First-principles data

Crystal	Space group	System	Method	Remark	Highest phonon wavenumber at q = 0 (without LO–TO splitting) [cm^-1]	experiment
ordered In0.4Al0.6As0.6P0.4	Imm2, #44	at p = 4 GPa	PBEsol	without LO-TO splitting	429	-
GaAl5Sb6	C222	-	r2SCAN	without LO-TO splitting	340	-
Ga3NAs2	P3m1	-1.2% biaxial strain in the (10-10) plane	MACE-MPA-0 (machine-learned potential)	without LO-TO splitting	528	-
Sn3SiO8	Cmmm	-	PBEsol	without LO-TO splitting	781	-
ordered In0.8Al0.2N	R3m, #160	uniaxial strain ∥ [1-100]: -4.5%	optPBE-vdW	without LO-TO splitting	730	-
CoN	F-43m	-	HSE06	without LO-TO splitting	674	-
HfGe2	Cmcm	-1.5% biaxial strain in the (010) plane	PBEsol	without LO-TO splitting	255	-
ordered Cd0.5Zn0.5O	P-4m2, #115	-	PBEsol	without LO-TO splitting	495	-
SnPbSi2O8	C2/m, #12	-	PBEsol	without LO-TO splitting	794	-
PbMg3SeTe3	Pmm2	-	r2SCAN	without LO-TO splitting	270	-
Pb3MgPtTe5	R3m, #160	-	PET-OMat-S (machine-learned potential)	without LO-TO splitting	197	-
Sr2AgAu4Sb3	P-4m2, #115	-	r2SCAN	without LO-TO splitting	175	-
RbK2H2F	I4/mmm, #139	(001) biaxial strain, ε_∥ = +1.5%, ε_⊥ = 0	PBEsol	without LO-TO splitting	737	-
ordered In0.5Al0.5Sb0.125As0.875	R3m, #160	-	PET-MAD-S 1.6 (machine-learned potential)	without LO-TO splitting	373	-
BaCu2P2	I4/mmm	-	PET-OMAD-S (machine-learned potential)	without LO-TO splitting	286	-
FeRhSi2	P4/mmm, #123	-	HSE06	without LO-TO splitting	300	-
LaPdZnSi2	I-4m2, #119	-	PET-OMAD-S (machine-learned potential)	without LO-TO splitting	400	-
ordered Cd0.2Hg0.4Zn0.4Se	R3m, #160	(0001) biaxial strain, ε_∥ = +3.6%, ε_⊥ = 0	PBEsol	without LO-TO splitting	205	-
YSeI	Pmmn, #59	(001) in-plane biaxial strain of -3%	MACE-MPA-0+D3(BJ) (machine-learned potential)	without LO-TO splitting	231	-
PtPbBiO6	P312, #149	-	SG4	without LO-TO splitting	555	-
CaHOI	P63mc, #186	at p = 1.5 GPa	PBEsol	without LO-TO splitting	3521	-
ordered InP0.5As0.25Sb0.25	P3m1, #156	-	PBEsol	without LO-TO splitting	311	-
CdHg5Se3Te3	P3m1, #156	-	PBEsol	without LO-TO splitting	168	-
ordered Cd0.5Zn0.5S0.5Se0.5	R3m, #160	-	Stillinger-Weber (force field)	without LO-TO splitting	442	-
rubidium dichloroiodate	P63/mmc, #194	-	r2SCAN	without LO-TO splitting	278	-
GaAl2N3	Imm2, #44	at p = 10 GPa	r2SCAN	without LO-TO splitting	775	-
Ta4FeCo	I422, #97	-	PBEsol	without LO-TO splitting	314	-
Cs4BeAs2	R-3m	-	r²SCAN+D3(BJ)-ATM	without LO-TO splitting	787	-
TlHF2	R-3m, #166	uniaxial strain ∥ [0001]: +0.5%	r2SCAN	without LO-TO splitting	1206	-
SnGeSiO6	P312	-	rigid-ion Morse (force field)	without LO-TO splitting	912	-
trilithium vanadate	I-42m, #121	-	HSE06	without LO-TO splitting	866	Li3VO4 (Pmn21): highest zone-centre phonon 884 cm⁻¹ (powder, infrared absorption)
W2MoNi	P4/mmm	-	PBEsol	without LO-TO splitting	257	-